DFT results

MgCdH3F (Amm2) / DFT-PBEsol / orientationally averaged effective hole mass (harmonic average) 0.631 m₀
CoPt7Ni6 (C2/m) / DFT (LDA) / unit-cell edge length a 8.030 Å / b 3.764 Å / c-axis length 11.84 Å / D_calc 16.77 g/cm³ / average distance from each atom to its closest neighbor 2.577 Å / lattice angle β of the conventional cell 100.6 degrees
ScIn3N4 (P3m1) / DFT (LDA) (remark: doubtful: it includes the strain energy of another functional's geometry) / E_form -0.6 eV atom⁻¹
Ti2Nb3C2N3 (R3m), at p = 6 GPa / DFT (LDA) / DOS within ~0.2 eV of EF 0.376 states/eV per atom
Ga4AlPAs4 (Cm), under biaxial strain of +1.5% in the (001) plane / DFT-PBEsol / unit-cell edge length a 13.37 Å / b 4.033 Å / c-axis length 9.722 Å / D_calc 4.682 g/cm³ / average distance from each atom to its closest neighbor 2.427 Å / smallest first-neighbour distance of aluminum 2.459 Å
WMoTe4, 2D sheet, +2.4% in-plane biaxial strain / PBE+rVV10L / calculated minimum direct energy gap 0.993 eV
germanium disulfide (P6222) / DFT-PBE / calculated minimum direct energy gap 0.807 eV
C15 CaIr2 (Fd-3m) / vdW-DF2 / atomic volume 20 Å^3/atom
Al3Ag (Pm-3m), lattice fixed to that of Pt3Ag / EAM (force field) / GH 51.87 GPa / Young's modulus E in the Hill approximation 135.8 GPa / stiffness matrix element C11 164.7 GPa / stiffness matrix element C12 95.98 GPa / stiffness matrix element C44 68.35 GPa / ν_VRH 0.310
V2MnFe (P4/mmm) / SevenNet-l3i5 (machine-learned potential) / lowest ω_opt(Γ) (< 0 if imaginary) 105.3 1/cm
barium aluminum tantalate (P4/mmm), under biaxial strain of -1% in the (001) plane / DFT-PBEsol / atomic volume 13 Å^3/atom
platinum diselenide, 2D sheet, +2.4% in-plane biaxial strain / DFT-r2SCAN / ionization potential 6.0 eV
Li2CoGeO4 (P2/m), uniaxial strain ε = -1% along [010] / PET-OMat-S (machine-learned potential) / total energy per atom referenced to zero strain 0.753 meV atom⁻¹ / uniaxial tensile stress (negative in compression) -2.689 GPa
K2PbZnAs2 (P-6m2), on the lattice of K2HgZnAs2 / DFT-PBEsol / average distance from each atom to its closest neighbor 2.852 Å / average distance from the Pb site to its 3 nearest neighbors 2.531 Å
ZnTiH6 (Imma) / PET-OMat-S (machine-learned potential) (remark: doubtful: it relaxed to a cell whose proportions differ from the given one's by over 8%) / K0 34 GPa
PbSi (Pm-3m) / DFT-PBE / E_form 0.6 eV atom⁻¹
InAl2Bi3 (P3m1) / DFT-PBEsol (remark: doubtful: the k-mesh, or the interpolation on it, may be too coarse) / transverse wave speed cT in a polycrystalline solid 1.400 km s⁻¹ / θD from the mean sound velocity 144.8 K
ZrGe2Si3N8 (Pm) / r2SCAN0 / calculated energy gap 4.9 eV
γ-germanium nitride / DFT-PBE / E_form 0.1 eV atom⁻¹; vs observed: Ge3N4 (phase not stated): formation enthalpy -65.3 kJ/mol, or -0.0967 eV/atom (298 K)
Na2GeSnO4 (P-6m2) / PBE+D3(BJ) (remark: doubtful: it includes the strain energy of another functional's geometry) / E_form -1.4 eV atom⁻¹
BaAl2SnO6 (R32) / DFT-PBEsol / D_calc 6.095 g/cm³ / average distance from each atom to its closest neighbor 1.999 Å / unit-cell edge length a 5.349 Å / c-axis length 13.39 Å / average distance from the Sn site to its 3 nearest neighbors 2.055 Å
FeNiSSe (Pmm2), under biaxial strain of -2% in the (001) plane / rev-vdW-DF2 / unit-cell edge length a 3.601 Å / b 3.614 Å / c-axis length 5.191 Å / D_calc 5.545 g/cm³ / average distance from each atom to its closest neighbor 2.238 Å / smallest first-neighbour distance of iron 2.201 Å
cubic CsPbCl3 (Pm-3m) / DFT-PBEsol / stiffness matrix element C44 4.79 GPa / ν_VRH 0.323 / isotropic aggregate VP 3.041 km s⁻¹ / transverse wave speed cT in a polycrystalline solid 1.554 km s⁻¹ / θD from the mean sound velocity 158.1 K; vs observed: C44 5.04 GPa (by ultrasound), Poisson's ratio 0.373 (cubic perovskite, single crystal, 323 K, isotropic Hill average from single-crystal elastic constants, ultrasonic pulse), longitudinal speed of sound 2.594 km/s (cubic perovskite, 323 K, isotropic Hill average from single-crystal constants, pulse ultrasonic elastic constants), transverse speed of sound 1.166 km/s (cubic perovskite, single crystal, 323 K, isotropic Hill average from single-crystal elastic constants, ultrasonic pulse), Debye temperature 119 K (cubic perovskite, single crystal, 323 K, from elastic constants, isotropic Hill average from single-crystal elastic constants, ultrasonic pulse)
RuNiCuAl3 (Amm2) / DFT-r2SCAN / atomic volume 13 Å^3/atom
Li2SnN2 (P-3m1), [0001], [1-100] shear strain component = +3.38% / PBE0 / calculated energy gap 3.9 eV
clinocervantite (antimony tetroxide), uniaxial strain ε = +3% along [100] / DFT-PBEsol / longest Sb bond length in the first coordination shell 2.224 Å / mean transverse normal strain -0.595 %
Ta2Al3 (P4/m) / PW91 / DOS within ~0.2 eV of EF 0.446 states/eV per atom
Mn4ZnO8 (C2/m), (001) plane strained biaxially by +2.4%, remaining dimensions unchanged / DFT-PBE / magnetic moment per atom 0.1 μB per atom
SiAsCl (Ima2), at p = 1 GPa / PBE+D3(BJ) / orientationally averaged effective hole mass (harmonic average) 1.200 m₀
VMo4 (Fmmm) / DFT-PBE / atomic volume 15 Å^3/atom
Ti3C2F (P-4m2) / DFT-PBEsol / atomic volume 11 Å^3/atom
MnFe2Ni9 (Cmmm), under biaxial strain of -1% in the (001) plane / DFT-PBEsol / magnetic moment per atom 1.2 μB per atom